Compound  Symmetry  Method  Result  observed
BiSbTeSe2  R3m, no. 160  PBE+D3  unit-cell edge length a 4.166 Å; cell length c 28.920 Å  a = 4.16, c = 29.41 Å (powder XRD of crushed crystals)
WTe2  Pmn2_1, no. 31  HSEsol  unit-cell edge length a 3.432 Å; b lattice parameter 6.237 Å; cell length c 14.672 Å  a = 3.496, b = 6.282, c = 14.073 Å (orthorhombic Td, earlier experimental lattice parameter, on the paper's own axes)
ScCu2  I4/mmm  optB88-vdW  unit-cell edge length a 3.311 Å; cell length c 8.278 Å  -
CrSi  P2_13, no. 198  PBE+D3  unit-cell edge length a 4.541 Å  a = 4.629 Å (cubic B20, X-ray diffraction)
CoZr2  I4/mcm, no. 140  r2SCANh  unit-cell edge length a 6.340 Å; cell length c 5.710 Å  a = 6.367, c = 5.513 Å (CuAl2 type)
body-centered cubic Na  -  BLYP  unit-cell edge length a 4.206 Å  a = 4.22 Å (bcc)
Bi2Cs3I6Cl3  P-3m1, no. 164  vdW-DF2  unit-cell edge length a 8.514 Å; cell length c 10.309 Å  a = 8.244, c = 10.034 Å (trigonal layered <111> halide perovskite, 300 K, synchrotron powder XRD refinement)
Tl6SI4  P4/mnc, no. 128  PBE0  unit-cell edge length a 9.460 Å; cell length c 9.942 Å  a = 9.176, c = 9.588 Å (293 K, diffraction)
α-Mo3Bi2O12  -  HSE06  unit-cell edge length a 7.739 Å; b lattice parameter 11.606 Å; cell length c 12.052 Å; beta 113.94 °  -
delta-MoN  P6_3mc, no. 186  PBE+D3  unit-cell edge length a 5.693 Å; cell length c 5.637 Å  a = 5.725, c = 5.608 Å (hexagonal, N superlattice)
half-Heusler SnNiTi  -  revPBE  unit-cell edge length a 5.986 Å  a = 5.939 Å (powder XRD)
Re2Cd2O7  Fd-3m, no. 227  HSEsol  unit-cell edge length a 10.131 Å  a = 10.223 Å (α-pyrochlore)
Bi4CsTe6  C2/m, no. 12  vdW-DF2  unit-cell edge length a 54.737 Å; b lattice parameter 4.619 Å; cell length c 15.062 Å; beta 100.72 °  a = 51.92, b = 4.402, c = 14.512 Å (single crystal, 293 K, single-crystal X-ray diffraction, on the paper's own axes)
matlockite-type PbBrF  -  HSE06  unit-cell edge length a 4.154 Å; cell length c 8.049 Å  a = 4.188, c = 7.605 Å (tetragonal)
trirutile Ta2CoO6  -  BLYP  unit-cell edge length a 4.842 Å; cell length c 9.238 Å  a = 4.74, c = 9.18 Å (tetragonal, FeTa2O6 type)
SnZrPd2  Fm-3m, no. 225  PBE  unit-cell edge length a 6.637 Å  a = 6.561 Å (cubic MnCu2Al-type full Heusler, 300 K, powder XRD)
α-ThSi2-type LaSi2  I41/amd  revPBE  unit-cell edge length a 4.365 Å; cell length c 13.939 Å  a = 4.281, c = 13.75 Å (diffraction)
wolframite-type TaInO4  -  LAK  unit-cell edge length a 4.872 Å; b lattice parameter 5.845 Å; cell length c 5.206 Å; beta 91.33 °  a = 4.826, b = 5.775, c = 5.155 Å (wolframite, powder XRD, on the paper's own axes)
hexagonal NiS  -  LAK  unit-cell edge length a 3.531 Å; cell length c 5.585 Å  a = 9.616 Å (hexagonal)
AgYbGe  P-62m, no. 189  optB86b-vdW  unit-cell edge length a 7.075 Å; cell length c 4.241 Å  a = 7.05, c = 4.14 Å (hexagonal ZrNiAl-type, 300 K, diffraction)
hcp Mg  P63/mmc  r2SCAN+D4  unit-cell edge length a 3.175 Å; cell length c 5.147 Å  a = 3.21, c = 5.21 Å (hcp, 298 K)
Gd4GaSbS9  Aea2  RPBE  unit-cell edge length a 13.781 Å; b lattice parameter 14.211 Å; cell length c 14.558 Å  a = 13.573, b = 13.896, c = 14.098 Å (293 K, diffraction, on the paper's own axes)
Heusler Ru2HfSn  Fm-3m  r2SCAN  unit-cell edge length a 6.403 Å  -
delafossite CoPdO2  R-3m  LDA  unit-cell edge length a 2.784 Å; cell length c 17.456 Å  a = 2.83, c = 17.743 Å (delafossite)
TbPO4  I41/amd  HSE06+D3  unit-cell edge length a 6.877 Å; cell length c 6.014 Å  a = 6.932, c = 6.061 Å (xenotime, single crystal, single-crystal X-ray diffraction)
Mn2BaSb2  I4/mmm, no. 139  rev-vdW-DF2  unit-cell edge length a 4.336 Å; cell length c 13.994 Å  a = 4.397, c = 14.33 Å (tetragonal ThCr2Si2-type, single crystal, 300 K, single-crystal XRD)
CdSmCsSe3  Cmcm, no. 63  rVV10  unit-cell edge length a 4.368 Å; b lattice parameter 15.810 Å; cell length c 11.362 Å  a = 4.3, b = 15.779, c = 11.201 Å (153 K, diffraction, on the paper's own axes)
delafossite CrPdO2  -  BLYP  unit-cell edge length a 2.985 Å; cell length c 18.476 Å  a = 2.923, c = 18.093 Å (delafossite, 300 K, hexagonal setting, synchrotron X-ray powder diffraction)
FeSi2  Cmce, no. 64  PBE+D3  unit-cell edge length a 9.752 Å; b lattice parameter 7.699 Å; cell length c 7.737 Å  a = 9.879, b = 7.799, c = 7.839 Å (on the paper's own axes)
D019 Mg0.75Cd0.25  -  PBEsol  unit-cell edge length a 6.274 Å; cell length c 4.962 Å  a = 6.31, c = 5.08 Å (D0_19)
ErSi2  P6/mmm  LDA  unit-cell edge length a 4.021 Å; cell length c 3.767 Å  a = 3.79, c = 4.085 Å (AlB2 type)
rock salt ZrN  Fm-3m, no. 225  LAK  unit-cell edge length a 4.627 Å  a = 4.56 Å (cubic, 298 K)